First-principles data

SiO2 (Pccn); DFT (PBEsol); volume 14 Å³ per atom; vs experiment: SiO2 (P3121): volume 12.58 Å³/atom (diffraction)
Hf2SnSiO8 (I-4m2), -2.4% strain applied along the [110] axis; DFT (PBE); volume 12 Å³ per atom